## anhydrous copper nitroprusside (FeCuC₅N₆O), -1.2% biaxial strain in the (001) plane
DFT (r2SCAN) results
net magnetization: 0.07 μB per atom

## Rb₃WO₃F₃ (R3)
HISS results
softest optical mode frequency at q = 0 (negative if unstable): 57.19 cm^-1

## Ca₂Ir₃Si (R3̄m)
HISS results
softest optical mode frequency at q = 0 (negative if unstable): 54.01 cm^-1

## CuSc₃As₂Te₂ (P4̄m2)
DFT-PBEsol results
average volume per atom: 28.4 A^3/atom

## hexagonal InFeO3 (P63/mmc), at 3 GPa
r2SCAN+SOC results
remark: not the ground state
maximum spin magnetic moment on a single atom: 4.130 Bohr magnetons
largest absolute orbital contribution to an atom's magnetic moment: 0.021 Bohr magnetons

## CaPd2PGe (I4mm)
hybrid DFT (HSE06) results
near-Fermi-level density of states (DOS, window half-width ≈ 0.2 eV): 0.344 states/eV per atom

## KNaSe (F-43m)
PBEsol+D3(BJ) results
average volume per atom: 30.1 A^3/atom
experiment: KNaSe (Pnma): volume 28.00 Å³/atom (diffraction)

## Mg₂YSi₂ (P4/mmm), -0.8% biaxial strain in the (001) plane
WC results
average volume per atom: 19.5 A^3/atom

## Ti₂PtCuAl₂ (P6̄m2)
EAM (force field) results
remark: without LO-TO splitting
highest-frequency Γ mode without LO–TO splitting: 318 cm^-1

## BaIrGe (P4/nmm)
DFT (LDA) results
calculated energy band gap: 0.00 eV

## Al3P2Sb (P-4m2)
DFT (r2SCAN) results
a-axis lattice constant: 4.041 angstrom
unit-cell edge length c: 17.07 angstrom
crystallographic density D_x: 3.153 g/cm3
average nearest-neighbor distance: 2.457 angstrom

## HfTi₂In (P4/mmm)
hybrid DFT (HSE06) results
near-Fermi-level density of states (DOS, window half-width ≈ 0.2 eV): 0.647 states/eV per atom

## TiAuGa (F4̄3m)
PBEsol on HSE06 bands with spin–orbit coupling results
electron mobility (directional average, 300 K): 212.5 cm²/(V s)
orientation-averaged mobility of holes at 300 K: 34.30 cm²/(V s)

## WTaRh₆ (P6̄m2)
DFT (r2SCAN) results
phonon contribution to the basal-plane electrical resistivity at 300 K: 15.57 micro-ohm cm
e-ph resistivity at 300 K (I ∥ c): 14.18 micro-ohm cm
electron-phonon coupling parameter: 0.323
mean free path of electrons at 300 K: 9.059 nm

## Cs₂FeCdC₆N₆ (Fm3̄m), at 2 GPa
M11 results
calculated energy band gap: 10.22 eV

## Ta₂CrMn₂Fe (C2/m)
DFT-PBEsol results
near-Fermi-level density of states (DOS, window half-width ≈ 0.2 eV): 1.303 states/eV per atom
spin polarisation in the vicinity of the Fermi level: -11.81 %
Voigt–Reuss–Hill shear modulus: 93.24 GPa
Young's modulus E in the Hill approximation: 248.9 GPa
maximum spin magnetic moment on a single atom: 1.139 Bohr magnetons
ν_VRH: 0.335

## B20 PtAl, +3.6% uniaxial strain along [111], other dimensions held
MACE-MPA-0 (machine-learned potential) results
softest optical mode frequency at q = 0 (negative if unstable): 75.07 cm^-1

## InNbO₃ (P4mm)
MACE-MPA-0 (machine-learned potential) results
remark: doubtful: it relaxed to a cell whose proportions differ from the given one's by over 8%
formation energy: -2.09 eV/atom

## Ba₄N₂HCl (R3̄m), on the lattice of Sr4N2HCl
DFT (r2SCAN) results
remark: doubtful
static ε_r: 42.4

## ZrTiFe2 (P4/mmm)
DFT (r2SCAN) results
remark: without LO-TO splitting
highest-frequency Γ mode without LO–TO splitting: 348 cm^-1

## Co₃Cd₂B₂ (Cmmm)
DFT-PBEsol results
near-Fermi-level density of states (DOS, window half-width ≈ 0.2 eV): 0.784 states/eV per atom
spin polarisation in the vicinity of the Fermi level: -35.09 %
Voigt–Reuss–Hill shear modulus: 69.70 GPa
Young's modulus E in the Hill approximation: 182.5 GPa
maximum spin magnetic moment on a single atom: 1.310 Bohr magnetons
ν_VRH: 0.309

## Sr₂Y₂AgAuSe₆ (Amm2)
r2SCAN0 results
calculated energy band gap: 3.06 eV

## SnGe₄C (I4̄m2), -0.75% biaxial strain in the (001) plane
hybrid DFT (HSE06) results
remark: doubtful: the average over energy may be far from the value at the Fermi level itself, and can even change the other way
near-Fermi-level density of states (DOS, window half-width ≈ 0.2 eV): 0.089 states/eV per atom

## ordered CaTe₀.₂Se₀.₈ (Immm)
DFT (r2SCAN) results
static ε_r: 11.6

## Ti3TaCN3 (P4/mmm)
DFT-PBEsol results
bulk modulus B_0: 311 GPa

## AuCu2In (P4/mmm)
TPSS results
near-Fermi-level density of states (DOS, window half-width ≈ 0.2 eV): 0.276 states/eV per atom

## TaMnCoAl (F4̄3m), at 4.5 GPa
DFT-PBEsol results
remark: without LO-TO splitting
highest-frequency Γ mode without LO–TO splitting: 349 cm^-1

## Pb₄CdSTe₄ (R3m)
DFT (LDA) results
formation energy: -0.39 eV/atom

## MgCdPd₃Si (R3m)
DFT-PBEsol results
softest optical mode frequency at q = 0 (negative if unstable): -42.25 cm^-1

## WAl (P4/mmm), on the lattice of TiAl
HSEsol results
near-Fermi-level density of states (DOS, window half-width ≈ 0.2 eV): 0.584 states/eV per atom
mean magnitude of the group velocity on the Fermi surface: 7.271 10⁵ m/s

## rock-salt NaBr
DFT-PBEsol results
Voigt–Reuss–Hill shear modulus: 12.18 GPa
Young's modulus E in the Hill approximation: 30.76 GPa
C11: 45.94 GPa
C12: 9.51 GPa
C44: 9.25 GPa
ν_VRH: 0.263
experiment: shear modulus 11.71 GPa (rock salt, 300 K, Hill average of single-crystal elastic constants, ultrasonic pulse), Young's modulus 29 GPa, C11 39.7 GPa (cubic, single crystal, 300 K), C12 10.01 GPa (300 K), C44 9.9 GPa (NaCl structure, single crystal, 298 K, adiabatic, ultrasonic), Poisson's ratio 0.26

## ZrRhCoAl (F4̄3m)
hybrid DFT (HSE06) results
remark: not the ground state
average volume per atom: 15.1 A^3/atom